- Ir3Ni2Cu (P4mm): PET-OMat-S (machine-learned potential) bulk modulus B$_{0}$ 231 GPa
- cubic ZnS: DFT-HSE06 theoretical E$_{g}$ (direct) 3.303 eV, ΔE relative to P63mc -0.47 meV per atom [measured: band gap 3.66 eV (β)]
- NiMo$_{2}$Si$_{2}$ (C2/m, #12): OFR2 density of states within about 0.2 eV of the Fermi energy 0.474 states/eV per atom
- Zr$_{2}$WTi$_{2}$C$_{5}$ (R3m, #160): PET-OMat-S (machine-learned potential) lowest zone-centre optic mode frequency (negative when imaginary) 77.45 cm-1
- MgZn$_{4}$S$_{2}$Se$_{3}$ (R3m, #160): PET-OMat-S (machine-learned potential) volume per atom 22.8 Å³/atom
- WTi$_{2}$Al$_{3}$ (Amm2, #38): PET-OMat-S (machine-learned potential) lowest zone-centre optic mode frequency (negative when imaginary) 137.6 cm-1
- Pt$_{7}$Ni$_{2}$ (P$\bar{3}$1m, #162), FM: PBEsol+SOC net magnetic moment μ 0.31 μ_B/atom
- Cd$_{4}$SSe$_{2}$Te (P$\bar{4}$m2, #115), +1% strain applied along the [001] axis: DFT-PBEsol volume per atom 28.8 Å³/atom
- K2TiN2 (P-3m1), -2.4% biaxial strain in the (0001) plane: DFT-r2SCAN density of states within about 0.2 eV of the Fermi energy 0.418 states/eV per atom, strain energy 12.94 meV per atom, mean in-plane stress σ$_{∥}$ (positive = tensile) -4.878 GPa
- MoSeTe (C2/m): DFT-HSE06 (remark: doubtful: it includes the strain energy of another functional's geometry) heat of formation -0.24 eV/atom
- SrLaInO4 (I4mm): WC volume per atom 15.3 Å³/atom
- HfO3 (Cmcm), +1% biaxial strain in the (010) plane: r²SCAN+D3(BJ) volume per atom 11.7 Å³/atom
- Li$_{2}$SrGeS$_{3}$Se (Cm, #8), at the lattice parameters of Li$_{2}$BaGeS$_{3}$Se: DFT-HSE06 conduction-band effective mass 0.43 m_0
- Y$_{2}$PdZnO$_{6}$ (R$\bar{3}$, #148): PBEsol+DMFT max. long-lived d moment (PM state) 0.000 Bohr magnetons, maximum instantaneous local moment of a d shell 1.104 Bohr magnetons
- P2TeO8 (C2/m): HSE06+D3 density 3.175 g/cc, average nearest-neighbor distance 1.562 Å, unit-cell edge length a 7.657 Å, unit-cell edge length b 9.219 Å, unit-cell edge length c 5.033 Å, β (conventional cell) 110.8 deg
- TaV$_{2}$S$_{4}$Se$_{2}$ (P3m1, #156): PBEsol+DMFT max. long-lived d moment (PM state) 0.559 Bohr magnetons, maximum instantaneous local moment of a d shell 1.833 Bohr magnetons, mass enhancement m*/m 1.429
- CH$_{6}$BF$_{4}$N$_{3}$ (R3m, #160), 2 GPa: HSE06+D3 (remark: without LO-TO splitting) highest phonon wavenumber at q = 0 (without LO–TO splitting) 3683 cm-1
- PtGe (P63/mmc): OFR2 theoretical band-gap energy 0.00 eV [measured: PtGe (Pnma): band gap 0 eV (a metal, no gap)]
- Sb2Sc2Se3Te3 (R3m), -1% biaxial strain in the (0001) plane: DFT (LDA) theoretical E$_{g}$ (direct) 0.531 eV
- BaMgF2 (R-3m): MS-B86bl heat of formation -2.55 eV/atom
- BaSrPBr (R3m, #160): PET-OMat-S (machine-learned potential) Voigt–Reuss–Hill shear modulus 15.55 GPa, polycrystalline Young's modulus (Hill) 39.05 GPa, elastic constant C$_{11}$ 53.52 GPa, elastic constant C$_{12}$ 15.83 GPa, elastic constant C$_{13}$ 15.90 GPa, elastic constant C$_{33}$ 39.26 GPa
- TiTa4Fe5 (P4/mmm), +2.4% biaxial strain in the (001) plane, other dimensions held: mBEEF (remark: doubtful) density of states within about 0.2 eV of the Fermi energy 0.613 states/eV per atom, spin polarization around the Fermi energy 55.16 %, highest spin moment of any atom 1.590 Bohr magnetons
- Fe$_{5}$Al$_{4}$Ge (P4/mmm, #123): DFT-PBEsol elastic constant C$_{13}$ 141.8 GPa, elastic constant C$_{33}$ 297.9 GPa, elastic constant C$_{44}$ 143.0 GPa, highest spin moment of any atom 0.785 Bohr magnetons, Hill-averaged Poisson ratio 0.259, polycrystalline longitudinal elastic wave velocity v$_{l}$ 7.218 km s⁻¹
- AlB2-type HfB$_{2}$, +3% strain applied along the [1$\bar{1}$00] axis: DFT-r2SCAN theoretical band-gap energy 0.00 eV [measured: unstrained HfB2 (P6/mmm): band gap 0 eV (a metal, no gap)]